{"compound": "Ba4PtAg2", "space_group": "P-1", "system": "neutral Ag on the Pt site (AgPt), 35-atom host supercell", "method": "PBEsol", "density of states within about 0.4 eV of the Fermi level [states/eV per atom]": 0.648}
{"compound": "VCu2(10-10) surface", "space_group": "P6/mmm", "system": "film thickness 10.7 Å", "method": "rev-vdW-DF2", "work function [eV]": 5.4}
{"compound": "KSnF3", "space_group": "R-3", "method": "HSE06", "formation energy [eV per atom]": -2.6}
{"compound": "Ta3Cu2", "space_group": "Fmmm", "method": "LDA", "density of states within about 0.4 eV of the Fermi level [states/eV per atom]": 0.582}
{"compound": "ZnSe", "space_group": "Fm-3m", "method": "HISS", "Poisson's ratio (Hill average)": 0.269, "longitudinal speed of sound in a polycrystal [km/s]": 4.764, "transverse speed of sound in a polycrystal [km/s]": 2.679, "elastic Debye temperature [K]": 334.2, "experiment": "ZnSe (F-43m): Poisson's ratio = 0.298 (isotropic average of measured elastic constants), longitudinal speed of sound = 4.37 km/s, transverse speed of sound = 2.46 km/s; ZnSe (cubic, F-43m): Debye temperature = 273 K (300 K)"}
{"compound": "HfZrCu3(010) surface", "space_group": "Cmcm", "system": "film thickness 12.6 Å", "method": "LDA+SOC", "work function [eV]": 3.6}
{"compound": "Ag2CuSnSe4(100) surface", "space_group": "I-4", "system": "film thickness 14.7 Å", "method": "GAM", "density of states within about 0.2 eV of the Fermi level [states/eV per atom]": 0.584}
{"compound": "Pb4Hg4Se7S", "space_group": "P3m1", "method": "r2SCAN", "volume [Å³ per atom]": 30}
{"compound": "CdO (cadmium(II) oxide)", "space_group": "P63/mmc", "system": "(10-10) surface plane, film thickness 10.0 Å", "method": "r2SCAN", "ionization energy [eV]": 5.3}
{"compound": "At2Br", "space_group": "C2", "system": "ultrathin sheet, 3 ML", "method": "HSE06+D3(BJ)", "theoretical smallest direct gap [eV]": 1.617}
{"compound": "IrPd3Al4", "space_group": "R3", "system": "neutral Ir vacancy, 32-atom cell, from the pure elements", "method": "PBEsol", "formation energy [eV]": 2.2}
{"compound": "Sb2CrS6", "space_group": "C2/m", "system": "ultrathin sheet, 1L", "method": "BEEF-vdW", "magnetic moment [μB per atom]": 0.2}